First-principles data

Formula & Space group & System & Functional & Remark & Result & experiment \\
\hline
F6 Na1 Rb2 Rh1 & Fm3̄m & - & LDA & - & calculated smallest valence-to-conduction band gap at the same k-point 1.792 eV & - \\
Cd3 Mg1 O6 Zn2 & Pm & neutral O vacancy (site 3 of 6), 24-atom supercell, elemental reference states & r2SCAN & - & formation energy 2.83 eV & - \\
HfZrMo & I4mm & (100) surface, 5.0 Å film & HSEsol & doubtful: it includes the strain energy of another functional's geometry & surface energy per unit area 2.07 J m-2 & - \\
WPd6Zn & P4/mmm & neutral Pd-on-W antisite, 32-atom cell & HSE06 & - & DOS within ~0.4 eV of E_F 0.395 states/eV per atom & - \\
ytterbium rhodium silicide & I4/mmm & Fe at the Rh position, sublattice concentration 1/10 & PBEsol & - & substitution energy E_sub 1.07 eV & - \\
S3 Se1 Sn1 Ti1 & - & neutral Sn vacancy in a sheet, 36-atom supercell, elemental reference states & PBEsol & - & formation energy 2.29 eV & - \\
Cu4 Pd5 Pt1 & P2/m & - & HSE06 & - & Pt₃Cu₂–Pd₃Cu₂ mixing energy (R3̄m endmembers as reference) 2.060 meV/atom & - \\
(112̄0)-oriented Au3 Pt1 surface & R3̄m & t_film = 8.5 Å & r2SCAN & doubtful & DOS within ~0.2 eV of E_F 0.451 states/eV per atom & - \\
titanium nitride & - & Li at the Ti position, sublattice concentration 1/16 & PET-OMat-S (machine-learned potential) & - & substitution energy E_sub 1.34 eV & - \\
scandium(III) telluride & R3̄ & - & r2SCAN & - & atomic volume 30.7 Å³/atom & Sc2Te3 (Fddd): volume = 29.41 Å³/atom (298 K, diffraction) \\
(010)-oriented ordered Hg₀.₂₅Zn₀.₇₅Te surface & Cm & t_film = 4.4 Å & BEEF-vdW & - & calculated smallest valence-to-conduction band gap at the same k-point 1.914 eV & - \\
indium monosulfide & - & Ga at the In position in a sheet, sublattice concentration 1/18 & r2SCAN & - & lattice constant a 3.872 Å; out-of-plane distance between the outermost atoms 5.167 Å; average bond length at the dopant site (4 nearest neighbors) 2.425 Å; change in the in-plane area per atom -0.837 % & - \\
As3 B6 P1 Sb2 & P3m1 & Bi at the As position (site 1 of 3), sublattice concentration 1/12 & PBEsol & - & calculated maximum gap around the Fermi energy 0.359 eV; calculated HOMO-LUMO energy gap ΔE_HL 0.359 eV & - \\
Cu1 Pd2 Zr1 & - & (100) film, ~8 Å thick ({110} of the parent tetragonal lattice) & vdW-DF3-opt1 & - & calculated band gap 0.00 eV & - \\
ordered Hg₀.₂₅Zn₀.₇₅S₀.₂₅Te₀.₇₅ & P3m1 & - & HSE12s & - & average electron effective mass 0.12 m₀ & - \\
iridium oxide & P4₂/mnm & Se at the Ir position, 12.5% Se doping & HISS & - & DOS within ~0.4 eV of E_F 0.187 states/eV per atom & - \\
C2 Nb3 P2 Ti1 & P3m1 & Bi at the P position (next to 3 Nb and 3 Ti), sublattice concentration 1/8 & r2SCAN & - & DOS within ~0.4 eV of E_F 0.290 states/eV per atom & - \\
Bi2 Sn1 Y4 & I4̄2d & - & r²SCAN+SOC & - & DOS within ~0.4 eV of E_F 0.871 states/eV per atom & - \\
Ba3Al2GeSi & - & (100) film, about 11 Å thick (on the ordered crystal's own axes) & vdW-DF2 & - & DOS within ~0.2 eV of E_F 0.881 states/eV per atom & - \\
ordered Hf₀.₅Ti₀.₅Ag₅ & I4/mmm & - & optB88-vdW & - & DOS within ~0.4 eV of E_F 0.572 states/eV per atom & - \\
SrTcO3 & C2/m & - & HSEsol & - & calculated maximum gap around the Fermi energy 1.589 eV; calculated HOMO-LUMO energy gap ΔE_HL 1.589 eV & - \\
ordered Hf₀.₅Zr₀.₅Se₁.₅Te₀.₅ & C2/m & neutral Se vacancy (next to 2 Hf and 1 Zr), periodic cell with 36 atoms & r²SCAN+D3(BJ) & doubtful: the moment doesn't fit the electron count, so bands are partly filled on this k-mesh & total spin magnetic moment of the cell 0.508 μB; largest atomic spin magnetic moment 0.056 μB & - \\
(112̄0)-oriented Co4 Fe1 Ni2 surface & R3m & t_film = 6.1 Å & PBEsol & - & DOS within ~0.2 eV of E_F 1.213 states/eV per atom; spin polarization around the Fermi energy -72.32 %; largest atomic spin magnetic moment 2.942 μB & - \\
Ge1 O8 Ti3 & P2 & - & HSE06 & - & calculated maximum gap around the Fermi energy 3.768 eV; calculated HOMO-LUMO energy gap ΔE_HL 3.768 eV & - \\